First-principles data

crystal & space group & case & theory & remark & result & experiment \\
\hline
Na4NiTeO6 & P-1 & neutral Na vacancy (site 5 of 5), 48-atom cell & DFT (PBEsol) & - & net spin moment of the cell 7 μB; largest spin moment on one atom 1.529 μB & - \\
SiC$_{2}$N$_{4}$ & Pn-3m & Ga$_{\mathrm{C}}$, 1 in every 16 substituted & r2SCAN+rVV10 & - & net spin moment of the cell 1 μB; largest spin moment on one atom 0.289 μB & - \\
Cd3HgSeS3 & Amm2 & - & DFT (PBEsol) & - & formation energy -0.49 eV per atom & - \\
Ca$_{2}$Bi$_{2}$O$_{7}$ & Imma & Ti$_{\mathrm{Bi}}$ (site 2 of 2), 1 in every 8 substituted & hybrid DFT (HSE06) & - & substitution energy -5.51 eV & - \\
YScCTe & P6$_{3}$mc & (11-20) surface plane, thickness t = 7.3 Å & DFT (r2SCAN) & - & ionization potential 4.87 eV & - \\
CoPtSi & F-43m & (1 1 0) surface plane, thickness t = 9.6 Å & DFT (PBEsol) & - & work function 4.98 eV & - \\
MoFePtNi & - & film with its surfaces parallel to the (100) planes, roughly 7 angstroms thick & DFT (r2SCAN) & doubtful & density of states within about 0.2 eV of the Fermi level 0.805 states/eV per atom; spin polarisation near the Fermi level 0.02 %; largest spin moment on one atom 3.073 μB & - \\
LuScO3 & Pnma & - & hybrid DFT (HSE06) & - & computed smallest direct gap 6.542 eV & - \\
Mg$_{3}$BN$_{3}$ & P4/mmm & O$_{\mathrm{N}}$ (6-fold site), 1 in every 24 substituted & TASK & - & computed widest gap near the Fermi level 1.336 eV; computed gap between filled and empty levels 0.000 eV & - \\
YScPt$_{4}$Al$_{2}$ & P-6m2 & V$_{\mathrm{Pt}}$[0] (next to 3 Al, 4 Pt, 3 Sc and 1 Y), 32-atom supercell, referenced to the pure elements & SG4 & doubtful: it includes the strain energy of another functional's geometry & formation energy 2.55 eV & - \\
CaAuCuGe$_{2}$ & I-4m2 & (1 0 0) surface plane, thickness t = 8.5 Å & hybrid DFT (HSE06) & - & work function 4.17 eV & - \\
Al$_{7}$P$_{4}$As$_{3}$ & P1 & P$_{\mathrm{i}}$[0], supercell size: 28 atoms & hybrid DFT (HSE06) & - & computed widest gap near the Fermi level 0.579 eV; computed gap between filled and empty levels 0.579 eV; net spin moment of the cell 1 μB; largest spin moment on one atom 0.163 μB & - \\
PtPd$_{4}$Ag$_{2}$Au$_{2}$ & Immm & - & EAM (force field) & - & volume 15.6 Å³ per atom & - \\
PdAl$_{4}$Si & R-3m & - & DFT (r2SCAN) & - & lattice constant a 4.225 Å; lattice constant c 20.30 Å & - \\
InAl3PSb3 & Pmm2 & neutral Sb vacancy (site 3 of 3), 32-atom cell, from the pure elements & PET-OMat-S+D3(BJ) (machine-learned potential) & - & formation energy 3.26 eV & - \\
CrHfCN & Cm & - & hybrid DFT (HSE06) & - & computed widest gap near the Fermi level 0.331 eV; computed gap between filled and empty levels 0.331 eV; largest spin moment on one atom 2.557 μB & - \\
AuSn$_{2}$Sb & R-3m & (11-20) surface plane, thickness t = 6.3 Å & TM & - & density of states within about 0.2 eV of the Fermi level 0.497 states/eV per atom & - \\
Hg1 Mg2 S1 Se1 Te1 & Cm, no. 8 & - & DFT (PBEsol) & - & volume 27.7 Å³ per atom & - \\
Pd$_{2}$Zn$_{5}$ & P4/mbm & (1 0 0) surface plane, thickness t = 13.1 Å & OFR2 & - & density of states within about 0.2 eV of the Fermi level 0.376 states/eV per atom & - \\
SrCaCo$_{4}$GaB$_{3}$ & C2 & - & MACE-MPA-0 (machine-learned potential) & - & volume 14.2 Å³ per atom & - \\
HfNb2Fe9 & R-3m & V substituting for Nb, 1 in 6 & DFT (PBEsol) & doubtful & lattice constant a 4.701 Å; lattice constant c 22.99 Å; mean distance from the doped site to its 16 nearest neighbours 2.790 Å; change in volume per atom -0.712 % & - \\
Rh8Sn & I4/mmm & - & HSEsol & - & computed band gap 0.00 eV & - \\
Na$_{6}$H$_{2}$Cl$_{3}$F & Cm & - & DFT (PBEsol) & - & formation energy -1.40 eV per atom & - \\
Na$_{2}$LiBa$_{3}$SbBi$_{2}$ & Amm2 & - & MACE-MPA-0 (machine-learned potential) & - & formation energy -0.80 eV per atom & - \\
D024 TiPt3 & P63/mmc & W substituting for Ti (site 1 of 2), 1 in 8 & DFT (PBEsol) & - & substitution energy 2.71 eV & - \\
Cs$_{2}$CuMnCl$_{6}$ & I4/mmm & (1 0 0) surface plane, thickness t = 10.8 Å & hybrid DFT (HSE06) & doubtful: the gap is so narrow that the bands may be crossed or inverted & computed band gap 0.05 eV & - \\
TaWMo$_{14}$ & P4/mmm & Hf$_{\mathrm{Mo}}$ (site 3 of 5), 1 in every 28 substituted & HISS & - & density of states within about 0.4 eV of the Fermi level 0.360 states/eV per atom & - \\
PdAgTl$_{2}$Cl$_{6}$ & Fm-3m & Tl$_{\mathrm{Ag}}$[0], supercell size: 40 atoms & hybrid DFT (HSE06) & - & density of states within about 0.4 eV of the Fermi level 0.213 states/eV per atom & - \\
Na$_{2}$HfI$_{6}$ & R-3 & 2D sheet, 1 monolayer & mBEEF & - & ionization potential 7.11 eV & - \\
SnGe$_{11}$ & C222 & Ge$_{\mathrm{i}}$[0], in the tin-rich limit, using a cell of 24 atoms & DFT (PBEsol) & doubtful & formation energy 2.78 eV & - \\
BaIrGaO$_{6}$ & P312 & H$_{\mathrm{i}}$[0], 27-atom supercell, referenced to the pure elements & vdW-DF2 & doubtful: it includes the strain energy of another functional's geometry & formation energy -1.18 eV & - \\
SiS$_{2}$ & P2$_{1}$/c & - & DFT (r2SCAN) & doubtful: it includes the strain energy of another functional's geometry & formation energy -0.76 eV per atom & SiS2 (Ibam): formation enthalpy = -250 kJ/mol (298 K, thermochemical tables) \\